Calculated properties

formula & symmetry & system & method & remark & result & expt. \\
\hline
GeSb$_2$Se$_4$ & - & sheet & r2SCAN & doubtful & valence band maximum below the vacuum level 4.93 eV & - \\
Sc3In2N5 & R-3m & - & vdW-DF-cx & - & calculated E$_g$^dir 1.846 eV & - \\
VHfS$_4$ & No. 10 & - & r²SCAN+D3(BJ)-ATM & doubtful: it includes the strain energy of another functional's geometry & E$_{form}$ -1.42 eV atom⁻¹ & - \\
CoRh3 & Cmmm & on the lattice of CoCu3 & PBEsol & - & density of states within about 0.2 eV of the Fermi energy 1.631 states/eV per atom; average Fermi velocity 3.067 10⁵ m/s; spin polarisation of the electronic states near the Fermi level -32.70 %; maximum site-projected spin moment 1.444 μ_B & - \\
K$_4$SbTaO$_6$ & No. 143 & -4.5% uniaxial strain along [0001], other dimensions held & HSE06@PBE & - & calculated E$_g$^dir 4.496 eV & - \\
wurtzite gallium phosphide & - & - & GFN1-xTB (tight binding) & - & volume 22.5 A^3/atom & GaP (F-43m): volume = 20.24 Å³/atom (diffraction) \\
In$_5$Ga$_3$Se$_5$S$_3$ & No. 6 & +3% biaxial strain in the (001) plane & r²SCAN+D3(BJ) & - & average electron effective mass 0.12 m_e & - \\
ZrTi2PtSi4 & Pm & - & PET-OMat-S (machine-learned potential) & - & E$_{form}$ -0.64 eV atom⁻¹ & - \\
MnP-type vanadium arsenide & No. 62 & +2% biaxial strain in the (010) plane & PBE & - & density of states within about 0.2 eV of the Fermi energy 0.630 states/eV per atom; E$_{strained}$ − E$_{unstrained}$ 9.436 meV atom⁻¹; average of the two in-plane principal stresses (tension taken as positive) 4.835 GPa & - \\
Co$_2$FeAl & No. 225 & on the lattice of Co2FeSi & r2SCAN & doubtful & density of states within about 0.2 eV of the Fermi energy 0.236 states/eV per atom; spin polarisation of the electronic states near the Fermi level 56.20 % & - \\
La$_2$ScIn$_9$ & No. 164 & +3% biaxial strain in the (0001) plane & PBEsol & doubtful & E$_{strained}$ − E$_{unstrained}$ 13.91 meV atom⁻¹ & - \\
NaCl-type hafnium carbide & - & at 3 GPa & revTPSS & - & density of states within about 0.2 eV of the Fermi energy 0.142 states/eV per atom & - \\
InGaPAs & P3m1 & - & LDA & without LO-TO splitting & highest Γ-point phonon frequency 349 cm-1 & - \\
CdIn$_2$SiO$_6$ & No. 123 & - & PBE & - & E$_{form}$ -0.95 eV atom⁻¹ & - \\
ReTe$_2$ (rhenium ditelluride) & No. 164 & - & LDA & - & volume 23.6 A^3/atom & - \\
PtCo$_2$Ni & No. 156 & -2.4% uniaxial strain along [1-100] & EAM (force field) & - & volume 11.8 A^3/atom & - \\